{"formula": "Sc₂MnTiO₆", "sg": "R3", "case": "vanadium-on-Ti substitution, 1/4 substitution", "xc": "r2SCAN", "lattice parameter a [Å]": 5.243, "cell length c [Å]": 14.07, "mean distance between the dopant and its 6 nearest neighbours [Å]": 1.977, "relative change in mean atomic volume [%]": -0.593}
{"formula": "AgInP₂Se₆", "sg": "P-31c", "xc": "r²SCAN+D3(BJ)", "V/N [Å^3/atom]": 24, "experiment": "volume = 24.26 Å³/atom (diffraction)"}
{"formula": "Ge₃AsP₂", "sg": "C2/m", "case": "two-dimensional crystal, layer count 1", "xc": "HSE06+D3(BJ)", "IP [eV]": 6.0}
{"formula": "RbNaIrF₆", "sg": "P312", "case": "neutral Na interstitial, supercell of 27 atoms", "xc": "r2SCAN", "largest displacement magnitude among host-lattice atoms [Å]": 0.235}
{"formula": "K₂YO₆I", "sg": "Fm-3m", "case": "(110) surface plane, film thickness 8.7 Å", "xc": "r²SCAN+D3(BJ)", "conduction band minimum below the vacuum level [eV]": 3.7}
{"formula": "MgCdZn₂Te₄", "sg": "R3m", "case": "neutral Te vacancy (next to 3 Mg and 1 Zn), supercell of 32 atoms", "xc": "LDA", "calculated largest energy gap near the Fermi level [eV]": 0.576, "calculated HOMO-LUMO gap [eV]": 0.576}
{"formula": "PbSnSTe", "sg": "Cm", "case": "(010) surface, 6.4 Å film", "xc": "LDA", "calculated Eg [eV]": 0.7}
{"formula": "W3Mo2Ni", "sg": "Amm2", "case": "(010) surface, 4.8 Å film", "xc": "HISS", "calculated Eg [eV]": 0.0}
{"formula": "YbAuIn2", "sg": "Cmcm", "case": "(001) surface, 3.8 Å film", "xc": "PBEsol", "average nearest-neighbor distance [Å]": 2.907, "slab thickness d between the centres of the outermost atoms [Å]": 3.065, "minimum nearest-neighbour distance [Å]": 2.849}
{"formula": "Ba4AsP", "sg": "P4/mmm", "xc": "MACE-MPA-0 (machine-learned potential)", "V/N [Å^3/atom]": 39}
{"formula": "LiNbO3-type ZnTiO3", "sg": "R3c", "xc": "rigid-ion Morse (force field)", "Hill shear modulus [GPa]": 105.3, "Hill Young's modulus EH [GPa]": 269.4, "elastic constant C11 [GPa]": 355.9, "elastic constant C12 [GPa]": 132.4, "elastic constant C13 [GPa]": 122.1, "elastic constant C33 [GPa]": 359.6}
{"formula": "Ge₇Si₉", "sg": "Cm", "case": "Al-on-Si substitution (site 9 of 9), 1/27 substitution", "xc": "r2SCAN", "lattice parameter a [Å]": 12.98, "cell length b [Å]": 3.927, "cell length c [Å]": 13.58, "mean distance between the dopant and its 4 nearest neighbours [Å]": 2.444, "relative change in mean atomic volume [%]": 0.507}
{"formula": "Ag2GaBO4", "sg": "I-4", "case": "(100) surface, 4.8 Å film", "xc": "r²SCAN+rVV10", "calculated Eg (direct) [eV]": 1.859}
{"formula": "triclinic CaGe₂O₅", "case": "Ba-on-Ca substitution, 1/4 substitution", "xc": "HSE06", "lattice parameter a [Å]": 5.550, "cell length b [Å]": 5.560, "cell length c [Å]": 6.943, "mean distance between the dopant and its 8 nearest neighbours [Å]": 2.677, "relative change in mean atomic volume [%]": 3.193}
{"formula": "In₃Ga₅P₇As", "sg": "Pmm2", "case": "neutral In vacancy (site 1 of 3), 32-atom supercell, elemental reference states", "xc": "r2SCAN", "defect formation energy [eV]": 4.5}
{"formula": "Ir₅Pt", "sg": "Cmmm", "case": "(100) surface plane, film thickness 3.8 Å", "xc": "r2SCAN", "surface energy γ [J/m^2]": 2.9}
{"formula": "AgIn2Sn2", "sg": "I4mm", "xc": "HSE06", "remark": "doubtful: it includes the strain energy of another functional's geometry", "heat of formation [eV atom⁻¹]": 0.1}
{"formula": "Li₂AlGaTe₄", "sg": "I-4", "xc": "LDA", "V/N [Å^3/atom]": 28}
{"formula": "Nb2Mo3Si10", "sg": "Fmmm", "xc": "TM", "N(E) within ~0.4 eV of EF [states/eV per atom]": 0.242}
{"formula": "ScSeCl", "sg": "Pmmn", "case": "two-dimensional crystal, 3 layers thick", "xc": "EV93", "calculated Eg [eV]": 1.7}
{"formula": "CuPSe", "sg": "Pnma", "case": "(001) surface plane, film thickness 5.4 Å", "xc": "r²SCAN+SOC", "remark": "doubtful", "N(E) within ~0.2 eV of EF [states/eV per atom]": 0.370}
{"formula": "U₂SbN₂", "sg": "I4/mmm", "case": "(101) surface plane, film thickness 10.9 Å", "xc": "LDA", "total magnetic moment per atom [Bohr magnetons per atom]": 0.6}
{"formula": "Ni4Al", "sg": "I4/m", "case": "(001) surface, 7.1 Å film", "xc": "HISS", "N(E) within ~0.2 eV of EF [states/eV per atom]": 0.527}
{"formula": "MgZrN₂", "case": "(001) thin film, t_film ≈ 11 Å, surface ∥ parent {11-20}_hex, Ca replacing the outermost Mg", "xc": "HSE06", "calculated Eg [eV]": 2.1}